{"compound": "CuCl2", "space_group": "P4/mmm", "method": "GFN1-xTB (tight binding)", "mean atomic volume [Å3/atom]": 24, "expt.": "CuCl2 (C2/m): volume = 21.92 Å³/atom (diffraction)"}
{"compound": "Si5C3", "space_group": "R3m", "system": "under 1 GPa pressure", "method": "PBE+D3(BJ)", "mean atomic volume [Å3/atom]": 11}
{"compound": "SnGe9Si2", "space_group": "P3m1", "method": "GFN1-xTB (tight binding)", "mean atomic volume [Å3/atom]": 24}
{"compound": "KScZr2O6", "space_group": "Pmm2", "system": "under 3 GPa pressure", "method": "vdW-DF2", "mean atomic volume [Å3/atom]": 15}
{"compound": "PbSnSSe", "space_group": "Amm2", "system": "-0.8% uniaxial strain parallel to [100]", "method": "vdW-DF-C09", "mean atomic volume [Å3/atom]": 26}
{"compound": "LuN", "space_group": "Fm-3m", "method": "rev-vdW-DF2", "mean atomic volume [Å3/atom]": 13, "expt.": "volume = 13.53 Å³/atom (diffraction)"}
{"compound": "Zr2InB", "space_group": "P6_3/mmc", "method": "MACE-MPA-0 (machine-learned potential)", "mean atomic volume [Å3/atom]": 19}
{"compound": "aluminum nitride", "space_group": "P6_3/mmc", "method": "DFT (LDA)", "mean atomic volume [Å3/atom]": 14, "expt.": "AlN (P63mc): volume = 10.43 Å³/atom (diffraction)"}
{"compound": "Mg3CdN2I2", "space_group": "Cmm2", "system": "+0.8% uniaxial strain parallel to [010]", "method": "DFT-PBEsol", "mean atomic volume [Å3/atom]": 22}
{"compound": "K3GdO3", "space_group": "C2/m", "method": "PBE+U", "mean atomic volume [Å3/atom]": 23}
{"compound": "TaNbO5", "space_group": "P2/m", "system": "-0.5% biaxial strain in the (100) plane", "method": "SevenNet-0 (machine-learned potential)", "mean atomic volume [Å3/atom]": 13}
{"compound": "Cu2PbO2", "space_group": "C2/c", "system": "(010) in-plane biaxial strain of -2.25%", "method": "DFT (LDA)", "mean atomic volume [Å3/atom]": 14, "expt.": "unstrained Cu2PbO2 (C2/c): volume = 15.08 Å³/atom (diffraction)"}